Calculated properties

Crystal	Space group	System	Theory	Calculated energy band gap [eV]	measured
K2RuMoO6	No. 123	-	r²SCAN	0.0	-
tetragonal SrZrO3	I4/mcm	-	vdW-DF-C09	3.6	-
orthorhombic ordered Sc$_{0.75}$In$_{0.25}$N	Cmmm	-	HSE	1.9	-
CsRbHfF6	P3m1	-	GW (G0W0@PBE)	10.3	-
WMoS2Se2	-	sheet	GGA-PBEsol	1.6	-
cubic PbSnO$_3$	Pm$\bar{3}$m	under an applied pressure of 5 GPa	HSE06@PBE	3.7	PbSnO3 (Fd-3m) at ambient pressure: band gap = 2.8 eV (powder, UV-vis diffuse reflectance)
wurtzite GaP	P6$_3$mc	-	GW (G0W0@LDA)	2.0	GaP (P63mc): band gap = 2.19 eV (nanostructure, film, 10 K, photoluminescence excitation)
monoclinic ordered In$_{0.5}$GaAl$_{0.5}$O$_3$	Cm	(001)-plane biaxial strain: +1.6%	HSE06@PBE	3.1	-
trigonal LaAlInN$_3$	P3m1	in the YAlInN$_3$ lattice	PBE0@PBE	2.0	-
orthorhombic TiWO$_5$	Pmn2$_1$	(001)-plane biaxial strain: +2.4%	GGA-PBE	1.4	-
Tl2O3	R-3c	-	WC	0.0	Tl2O3 (avicennite, Ia-3): band gap = 1.6 eV
triclinic CaC$_2$	P$\bar{1}$	initial space group P$\bar{1}$, form 2	HSE06@PBE	3.4	-
monoclinic ZnCdMg$_4$O$_6$	Cm	-	GGA-PBE	0.3	-
hexagonal ordered GaSe$_{0.5}$S$_{0.5}$	P$\bar{6}$m2	-	HSE06@PBE	1.8	-
TiSi2O6	C2	+2% uniaxial strain along [010], other dimensions held	r²SCAN	4.8	-
MoSeS	P-6m2	-	HSE03	0.8	MoSeS (P3m1): band gap = 1.96 eV (film, 1 layer, 13 K, scanning tunnelling spectroscopy)
rhombohedral ordered Sc$_{0.5}$Ga$_{0.5}$N	R$\bar{3}$m	-	optB88-vdW	1.5	-
wurtzite GaAs	P6$_3$mc	under an applied pressure of 2 GPa	HSE	1.5	GaAs (phase not stated) at ambient pressure: band gap = 1.43 eV (E0 gap)
rhombohedral CdAl	R$\bar{3}$m	in the MgAl lattice	GGA-PBE	0.0	-
hexagonal MoN	P6$_3$/mmc	under uniaxial strain of +0.8% in the [0001] direction	LDA	0.0	unstrained MoN (P63mc): band gap = 0 eV (a metal, no gap)
HgNiO2	R-3m	on the lattice of CdNiO2	GGA-PBEsol	0.0	-
rhombohedral BiAsSTe$_2$	R3m	in the BiSbSTe$_2$ lattice	HSE	0.4	-
CuAu-ordered Ga$_{0.5}$Al$_{0.5}$As	P$\bar{4}$m2	-	HSE06@PBE	1.8	-
triclinic ordered Sn$_{0.5}$Si$_{0.25}$Ge$_{0.25}$Se$_2$	P$\bar{1}$	under an applied pressure of 2 GPa	GGA-PBEsol	0.0	-